Simulation summary

Cd2Cs2SnTe4 (C2/m, #12) | r2SCAN | hole eff. mass (directional harmonic avg.) 0.841 mₑ
MnSe (I-4m2), Cu substituting for Mn, 1 in 16 | mBEEF (remark: doubtful: it includes the strain energy of another functional's geometry) | energy of substitution 1.9 eV
W5Mo7 (C2/m), Nb substituting for W (next to 6 Mo and 2 W), 1 in 15 | PET-OMat-S (machine-learned potential) | energy of substitution -0.3 eV
Al3NiPt (P3m1, #156) | HSE12 | calculated E_gap 0.0 eV
In4GaN5 (R3m), neutral N vacancy (site 3 of 5), 30-atom cell | HSE12 (remark: doubtful: the moment doesn't fit the electron count, so bands are partly filled on this k-mesh) | calculated largest energy gap near the Fermi level 1.302 eV | calculated energy gap between occupied and unoccupied states 0.000 eV | net spin magnetisation per cell 0.778 μB | largest on-site spin moment 0.032 μB [experimental value: Ga0.2In0.8N (alloy, P63mc): band gap = 0.98 eV (film, 10 K, photoluminescence)]
AgBiS4Sn (Imma, #74) | r2SCAN | calculated largest energy gap near the Fermi level 0.420 eV | calculated energy gap between occupied and unoccupied states 0.420 eV
Au2Se4SiSr(100) slab (I222, #23), 6.6-Å-thick slab | HSE06 | specific surface energy 0.3 J/m²
S5Sc5Si (C2/m, #12), Y_Sc defect (site 1 of 3), sublattice concentration 1/20 | HSE06 | energy of substitution -0.1 eV